rev-vdW-DF2 run on 3R-tungsten disulphide, 2D sheet, 1-layer finished: valence band maximum below the vacuum level = 5.92 eV; vs experiment: WS2 (R3m): ionisation energy = 5.74 eV (film, 1 layer)
PBEsol run on CoIr3Sb4P4 [P1] finished: hole conductivity effective mass (directional harmonic mean) = 0.412 m_e, excess enthalpy over a mechanical mixture of P21/c IrSbP and P21/c CoSbP = 15.87 meV/atom
r2SCAN run on CaTiNbIr2 [I-4m2], neutral Ca vacancy, 25-atom host supercell finished: average outward breathing displacement of the defect's nearest neighbours = -0.003 Å, largest host-atom relaxation distance = 0.065 Å
r2SCAN run on Ta3W3Mo(11-20) surface [R3m], t_film = 4.5 Å finished: density of states N(E) averaged over approximately EF ± 0.2 eV = 1.084 states/eV per atom
HSE12+SOC run on ZrRhCuIn, (110)-oriented film, ca. 9 Å thick finished: calculated band-gap energy = 0.00 eV
MACE-MPA-0 (machine-learned potential) run on lanthanum lutetium oxide (LaLuO3) [R-3] finished: formation enthalpy = -3.68 eV per atom
rVV10 run on Hf3TiS5Se3 [Cm] finished: hole conductivity effective mass (directional harmonic mean) = 0.352 m_e
SevenNet-0 (machine-learned potential) run on CdGeBr4 [C2/m] (remark: doubtful: it includes the strain energy of another functional's geometry) finished: formation enthalpy = -0.82 eV per atom
HSE06 run on ordered ZnSe0.5Te0.5 [Pmm2], Cl at the Se position (site 2 of 2), substituted fraction x = 1/6 finished: calculated widest DOS gap near the Fermi level EF = 1.325 eV, calculated highest occupied to lowest unoccupied eigenvalue gap = 0.000 eV; vs experiment: undoped ZnSe0.5Te0.5 (alloy, F-43m): band gap = 2.12 eV
r2SCAN+D4 run on ceria (cerium(IV) oxide) [Fm-3m], (111) surface, t_film = 9.3 Å finished: E_surf = 0.99 J m⁻²; vs experiment: CeO2 (Fm-3m): mean surface energy = 0.86 J/m² (surface enthalpy, hydrated surface, averaged over facets, calorimetry on nanoparticles)
HSE06 run on Mg4PtPdGe2, (11-20)-oriented film, t ≈ 9 Å, outermost Mg atoms replaced with Hg finished: calculated band-gap energy = 0.00 eV
PET-OMAD-S (machine-learned potential) run on Ta5W4Mo [P4/mmm] finished: C44 = 56.26 GPa, Poisson's ratio (Hill) = 0.383, longitudinal wave velocity of the polycrystalline aggregate = 4.189 km/s, polycrystalline transverse sound velocity = 1.826 km/s, elastic Debye temperature θD = 241.2 K
HSE06 run on chalcopyrite lithium aluminum ditelluride(110) surface, t_film = 11.2 Å finished: avg. NN distance rNN = 2.612 Å, film thickness (nucleus to nucleus) = 9.824 Å, shortest nearest-neighbor distance = 2.466 Å
mBEEF run on Mg3ZrAu2 [Pmc21] (remark: doubtful: it includes the strain energy of another functional's geometry) finished: formation enthalpy = -0.59 eV per atom
PBEsol run on Zr4Zn6AlSn5 [Fmmm] (remark: doubtful) finished: excess enthalpy over a mechanical mixture of Pmmm Zr2Zn3Al3 and Pmmm Zr2Zn3Sn3 = -3.577 meV/atom
MS2 run on InGaSb2 [Pmc21], (110) surface, 11.6 Å film finished: EA = 3.97 eV
r2SCAN+rVV10 run on Mn2SCl2 [C2/m], neutral Mn vacancy, 30-atom supercell, referenced to the pure elements finished: E_f = 3.27 eV
PET-OMat-S (machine-learned potential) run on MgScZnIn [F-43m], Au at the Mg position, substituted fraction x = 1/8 finished: substitution energy E_sub = -0.37 eV
PET-OMat-S (machine-learned potential) run on FeCo4Ni8(100) surface [C2/m], t_film = 3.9 Å finished: E_surf = 2.58 J m⁻²
r2SCAN run on TiV3C2P2(11-20) surface [P3m1], t_film = 7.6 Å finished: calculated band-gap energy = 0.00 eV
HLE16 run on aluminium antimonide (AlSb), Pt at the Al position, substituted fraction x = 1/27 (remark: doubtful: the moment doesn't fit the electron count, so bands are partly filled on this k-mesh) finished: total spin moment ms of the cell = 1.249 μ_B, highest spin moment of any atom = 0.276 μ_B
r2SCAN+rVV10 run on FeIr6Pt [P4/mmm], Ru at the Ir position (next to 2 Fe, 8 Ir and 2 Pt), substituted fraction x = 1/24 (remark: doubtful: it includes the strain energy of another functional's geometry) finished: substitution energy E_sub = 0.01 eV
r2SCAN run on ZrCuSn [P-6m2] finished: atomic volume = 18.8 Å3/atom
HSE06 run on MgSc3Ir2, (110) film, about 9 Å thick (on the ordered crystal's own axes), with Ni for the outermost Ir finished: calculated band-gap energy = 0.00 eV